HSE06, of the electrons alone, at long wavelengths run on rhombohedral Ca₃Ta₄O₁₂F₂ (R-3m) finished: n_max − n_min = 0.046, optical refractive index = 1.961
r2SCAN, of the electrons alone, at long wavelengths run on monoclinic NaBePdBr₅ (Pm) finished: n_max − n_min = 0.487, optical refractive index = 1.983
r2SCAN, of the electrons alone, at long wavelengths run on KAuS (Pmma) finished: n_max − n_min = 0.803
r2SCAN, of the electrons alone run on orthorhombic PdGeO₃ (Pmma) finished: n_max − n_min = 0.309, optical refractive index = 2.170
r2SCAN, of the electrons alone, at long wavelengths run on monoclinic RhBr₃ (C2/m) finished: n_max − n_min = 0.459, optical refractive index = 2.486
HSE06, of the electrons alone, at long wavelengths run on monoclinic Rb₃GaO₃ (C2/m) finished: n_max − n_min = 0.056, optical refractive index = 1.666
r2SCAN, of the electrons alone, at long wavelengths run on hexagonal Ba(OH)Cl (P6₃mc) finished: n_max − n_min = 0.020, optical refractive index = 1.638
r2SCAN, of the electrons alone run on monoclinic LaBr₄O₂(ClO₂) (Pc) finished: n_max − n_min = 0.548, optical refractive index = 2.156
r2SCAN, of the electrons alone, at long wavelengths run on tetragonal TlInSe₂ finished: n_max − n_min = 0.151, optical refractive index = 2.900; vs measured: refractive index 2.99 (at 1150 nm, in the basal plane, Sellmeier fit to earlier ellipsometry data)
r2SCAN, of the electrons alone run on tetragonal ThOSe (P4/nmm) finished: n_max − n_min = 0.131, optical refractive index = 2.746
r2SCAN, of the electrons alone, at long wavelengths run on orthorhombic NaSi₂P₃ (Cmc2₁) finished: n_max − n_min = 0.213, optical refractive index = 3.000
r2SCAN, of the electrons alone run on anatase-type SnO₂ finished: n_max − n_min = 0.031, optical refractive index = 1.937; vs measured: SnO2 (cassiterite, P42/mnm): size of the birefringence 0.096 (at 589 nm, mean value, natural mineral); SnO2 (tetragonal, P42/mnm): refractive index 1.996 (at 589 nm)
HSE06, of the electrons alone, at long wavelengths run on rhombohedral CaB₂S₄ (R-3) finished: n_max − n_min = 0.395, optical refractive index = 2.067
r2SCAN, of the electrons alone, at long wavelengths run on cubic CdIr₂Te₄ (Fd-3m) finished: n_max − n_min = 0.000, optical refractive index = 3.794
r2SCAN, of the electrons alone, at long wavelengths run on trigonal Cd₂Os(CN)₆ (P-31m) finished: n_max − n_min = 0.139, optical refractive index = 1.955
r2SCAN, of the electrons alone, at long wavelengths run on tetragonal LaOCl finished: n_max − n_min = 0.057, optical refractive index = 2.015
r2SCAN, of the electrons alone run on CsCl-type TlBr (Pm-3m) finished: n_max − n_min = 0.000, optical refractive index = 2.381; vs measured: refractive index 2.35 (at 750 nm)
r2SCAN, of the electrons alone, at long wavelengths run on Li2Si3O7 (Pbcm) finished: n_max − n_min = 0.012, optical refractive index = 1.541
r2SCAN, of the electrons alone run on LiPH2S2 (C2/m) finished: n_max − n_min = 0.230, optical refractive index = 1.887
r2SCAN, of the electrons alone run on rhombohedral Sr₄BN₃F₂ (R-3m) finished: n_max − n_min = 0.058, optical refractive index = 1.906
r2SCAN, of the electrons alone, at long wavelengths run on Ruddlesden-Popper Ba2ZrO4 (I4/mmm) finished: n_max − n_min = 0.033, optical refractive index = 2.041
r2SCAN, of the electrons alone, at long wavelengths run on RbSnBr3 (R3c) finished: n_max − n_min = 0.115, optical refractive index = 2.046
r2SCAN, of the electrons alone, at long wavelengths run on rhombohedral RbCl₃ (R-3m) finished: n_max − n_min = 0.678, optical refractive index = 1.812
r2SCAN, of the electrons alone run on orthorhombic CsGeIBr₂ (Amm2) finished: n_max − n_min = 0.915, optical refractive index = 2.505
r2SCAN, of the electrons alone, at long wavelengths run on Pb3Te2Se (P-3m1) finished: n_max − n_min = 0.048, optical refractive index = 4.641
r2SCAN, of the electrons alone, at long wavelengths run on trigonal BaCd₂P₂ (P-3m1) finished: n_max − n_min = 0.144, optical refractive index = 3.184
r2SCAN, of the electrons alone, at long wavelengths run on monoclinic TlSbO₂ (C2/c) finished: n_max − n_min = 0.186, optical refractive index = 2.310
r2SCAN, of the electrons alone, at long wavelengths run on tetragonal LaOI (P4/nmm) finished: n_max − n_min = 0.128, optical refractive index = 2.130
r2SCAN, of the electrons alone, at long wavelengths run on tetragonal Zn(SeCN)₂ (I-4) finished: n_max − n_min = 0.085, optical refractive index = 1.903
r2SCAN, of the electrons alone, at long wavelengths run on Mg3Si6P8 (P4332) finished: n_max − n_min = 0.000, optical refractive index = 2.864
r2SCAN, of the electrons alone, at long wavelengths run on ZrCl4 (P2/c) finished: n_max − n_min = 0.115, optical refractive index = 1.808
HSE06, of the electrons alone, at long wavelengths run on rhombohedral KIO₃ (R3m) finished: n_max − n_min = 0.122, optical refractive index = 1.741; vs measured: KIO3 (triclinic, P1): refractive index 1.832 (single crystal, at 500 nm, greatest principal value)